{"compound": "cesium lead bromide CsPbBr3", "space_group": "P6_3mc, no. 186", "method": "HSEsol", "computed direct gap Eg^dir [eV]": 4.04, "theoretical density [g/cm³]": 4.73, "E_hull (compound itself excluded from the hull) [meV/atom]": 34, "experiment": "CsPbBr3 (orthorhombic, Pnma): density = 4.86 g/cm³"}
{"compound": "calcium nickel nitride Ca5Ni2N6", "space_group": "I4/mmm, no. 139", "method": "r2SCAN meta-GGA", "maximum on-site magnetic moment [μB]": 1.07, "Fermi-level spin polarization magnitude [%]": 28, "ferromagnetic stabilization energy relative to the lowest competing magnetic order [meV per magnetic atom]": -21}
{"compound": "RaBaReO4", "space_group": "P4/nmm", "method": "r2SCAN meta-GGA", "theoretical density [g/cm³]": 9.07, "E_hull (compound itself excluded from the hull) [meV/atom]": 36, "cohesive energy Ec [eV atom⁻¹]": 5.62}
{"compound": "indium niobium iodide InNbI8", "space_group": "Cmcm, no. 63", "method": "HSE06 hybrid DFT", "computed E_gap [eV]": 1.48}
{"compound": "cerium boride CeB6", "space_group": "Pm-3m, no. 221", "system": "spin polarization neglected", "method": "DFT (PBE)", "shear modulus μ [GPa]": 115, "Young's modulus [GPa]": 283}
{"compound": "sodium hafnium selenide NaHfSe2", "space_group": "P-3m1, no. 164", "method": "r2SCAN meta-GGA", "formation energy [eV atom⁻¹]": -1.44}
{"compound": "normal spinel Mg2TiO4", "method": "HSE06 hybrid DFT", "volume per atom [Å³ per atom]": 10.5}
{"compound": "Sr2SbI", "space_group": "P6_3/mmc, no. 194", "method": "r2SCAN+rVV10", "theoretical density [g/cm³]": 4.46, "cohesive energy Ec [eV atom⁻¹]": 3.52}
{"compound": "potassium gold antimonide K5AuSb2", "space_group": "R-3m, no. 166", "method": "r2SCAN+rVV10", "bulk elastic modulus [GPa]": 19}
{"compound": "PtAu3", "space_group": "R-3m", "method": "r2SCAN+rVV10", "formation energy [eV atom⁻¹]": 0.01}
{"compound": "lithium manganese tungsten chloride LiMnWCl6", "space_group": "C2, no. 5", "method": "r2SCAN+U", "formation energy [eV atom⁻¹]": -1.49}
{"compound": "ThGeTe", "space_group": "I4/mmm, no. 139", "method": "DFT (PBE)", "volume per atom [Å³ per atom]": 27.4}
{"compound": "YIrPtGa2", "space_group": "P4/nmm", "method": "DFT (PBE)", "formation energy [eV atom⁻¹]": -0.85}
{"compound": "sodium zinc selenide Na2ZnSe2", "space_group": "Ibam, no. 72", "method": "r2SCAN+rVV10", "formation energy [eV atom⁻¹]": -1.10}
{"compound": "CoFeO(AsO4)", "space_group": "C2/c", "method": "HSE06 hybrid DFT", "maximum on-site magnetic moment [μB]": 4.00, "magnetization [T]": 0.00, "ferromagnetic stabilization energy relative to the lowest competing magnetic order [meV per magnetic atom]": -58}
{"compound": "O2H4SeBr2", "space_group": "P1, no. 1", "method": "r2SCAN+D4", "theoretical density [g/cm³]": 2.89}
{"compound": "Rb2Hg2InPb intermetallic", "space_group": "C2/m, no. 12", "method": "r2SCAN meta-GGA", "formation energy [eV atom⁻¹]": -0.19}
{"compound": "Ac2CuTl intermetallic", "space_group": "P4/mmm, no. 123", "method": "DFT (PBEsol)", "formation energy [eV atom⁻¹]": -0.21}
{"compound": "GdFe6Al6 intermetallic", "space_group": "Immm, no. 71", "method": "r2SCAN meta-GGA", "net spin moment [Bohr magnetons per atom]": 0.40, "experiment": "Gd(Fe0.50Al0.50)12 (alloy, ThMn12 type, I4/mmm): saturation moment per atom = 0.162 μB (300 K, magnetization)"}
{"compound": "half-Heusler LiZnAs", "method": "r2SCANh", "volume per atom [Å³ per atom]": 17.2}
{"compound": "HfPdAl", "space_group": "P63/mmc", "method": "r2SCAN meta-GGA", "net spin moment [Bohr magnetons per atom]": 0.00}
{"compound": "cesium manganese oxide CsMn3O6", "space_group": "Cm, no. 8", "method": "r2SCAN meta-GGA", "net spin moment [Bohr magnetons per atom]": 0.00}
{"compound": "bismuth platinum selenide Bi4Pt3Se3", "space_group": "P31m, no. 157", "method": "HSE06 hybrid DFT", "computed E_gap [eV]": 0.00}
{"compound": "NaGeP", "space_group": "P6_3mc, no. 186", "method": "HSE06 hybrid DFT", "computed E_gap [eV]": 1.12}
{"compound": "lithium nickel aluminum oxide Li6Ni5Al8O20", "space_group": "Cm, no. 8", "method": "r2SCAN+U", "theoretical density [g/cm³]": 4.37, "E_hull (compound itself excluded from the hull) [meV/atom]": 67}
{"compound": "ReSeS", "space_group": "F-43m, no. 216", "method": "r2SCAN+rVV10", "volume per atom [Å³ per atom]": 18.7}
{"compound": "tantalum tungsten carbide Ta5WC4", "space_group": "R3m, no. 160", "method": "DFT (PBE)", "net spin moment [Bohr magnetons per atom]": 0.00}
{"compound": "europium copper oxide EuCuO2", "space_group": "R-3m, no. 166", "method": "DFT (PBE)", "volume per atom [Å³ per atom]": 16.8, "experiment": "volume = 16.23 Å³/atom (diffraction)"}
{"compound": "lithium cobalt oxide Li4Co5O10", "space_group": "R-3m, no. 166", "method": "r2SCAN+U", "theoretical density [g/cm³]": 5.06, "E_hull (compound itself excluded from the hull) [meV/atom]": 40}
{"compound": "calcium yttrium sulfide Ca2Y2S5", "space_group": "C2/m, no. 12", "method": "DFT (PBE)", "computed direct gap Eg^dir [eV]": 2.31}
{"compound": "gallium chromium selenide GaCr3Se6", "space_group": "P31m, no. 157", "method": "DFT (PBE)", "net spin moment [Bohr magnetons per atom]": 0.90}
{"compound": "CaNiIr4 intermetallic", "space_group": "P-6m2, no. 187", "method": "r2SCAN meta-GGA", "theoretical density [g/cm³]": 14.51, "E_hull (compound itself excluded from the hull) [meV/atom]": 113, "cohesive energy Ec [eV atom⁻¹]": 6.03, "density of states at the Fermi energy [per eV per atom]": 1.08}